CrRh₂Sn (Fm-3m) by DFT (r2SCAN) -> largest atomic magnetic moment 3.25 Bohr magnetons, net magnetization 0.78 T, Fermi-level spin polarization magnitude 84 %, E(lowest non-FM order) − E(FM) 39 meV per magnetic atom
ClO₄PbRe (P6₃/m) by r2SCAN+rVV10 -> volume 18 Å³/atom [experiment: ClO4PbRe (Pmn21): volume = 17.10 Å³/atom (173 K, diffraction)]
Ca₄In₂Te₅ (P-3m1) by DFT (r2SCAN) -> magnetic moment per atom 0.0 μ_B/atom
Ca₂I₂O (R-3m) by r2SCAN+rVV10 -> D_calc 4.36 g/cm3, energy relative to the most stable decomposition products 288 meV/atom, cohesive energy 4.17 eV/atom
Cl₆CsRbTc₂ (Fm-3m) by hybrid DFT (HSE06) -> calculated energy gap 3.0 eV
AgF₄Mn (P2₁/c) by DFT (PBE) -> largest atomic magnetic moment 3.20 Bohr magnetons, net magnetization 0.52 T, E(lowest non-FM order) − E(FM) 1 meV per magnetic atom
AsHSi (R3c) by hybrid DFT (HSE06) -> calculated smallest direct gap 2.84 eV
zinc sulfide (ZnS) (Pmn2₁) by HSE06 with spin-orbit coupling -> calculated energy gap 3.4 eV [experiment: ZnS (zinc blende, F-43m): band gap = 3.68 eV (direct, bulk)]